compound & space group & case & measured & functional & remark & result \\
\hline
GaSe & - & freestanding sheet & - & PBEsol+D3(BJ) & - & calculated band gap 2.14 eV \\
InGaO3 & R3c & +3% biaxial strain in the (0001) plane & - & DFT (PBEsol) & - & hole mass (harmonic mean over directions) 1.687 m_e; energy relative to the unstrained cell 22.45 meV/atom; mean in-plane stress, positive in tension 10.76 GPa \\
3R-WS$_{2}$ & No. 160 & at a pressure of 1.5 GPa & WS2 (P63/mmc): highest zone-centre phonon = 438 cm⁻¹ (at 300 K, by infrared reflectance, on a pressed pellet) & GFN1-xTB (tight binding) & without LO-TO splitting & top optical phonon 449 cm⁻¹ \\
TaNb3C4 & P-6m2 & - & - & DFT (LDA) & doubtful & density of states within about 0.2 eV of the Fermi level 0.420 states/eV per atom \\
cubic CsPbCl$_{3}$ & No. 221 & - & density = 4.168 g/cm³ (cubic perovskite, 323 K, X-ray), a = 5.61 Å (cubic perovskite) & DFT (PBE) & - & density 3.953 g/cm³; mean distance to the nearest neighbour 3.099 Å; lattice constant a 5.724 Å; mean distance from the Cl site to its 2 nearest neighbours 2.862 Å \\
WIr3O8 & R-3 & - & - & LAK & - & density of states within about 0.4 eV of the Fermi level 0.269 states/eV per atom \\
orthorhombic TiV & No. 65 & - & - & DFT (LDA) & doubtful: it includes the strain energy of another functional's geometry & energy relative to the P-6m2 structure -104.4 meV/atom \\
tetragonal Ba$_{2}$ZrPbO$_{6}$ & No. 123 & in the unit cell of Ba$_{2}$ZrTiO$_{6}$ & - & WC & - & calculated band gap 2.00 eV \\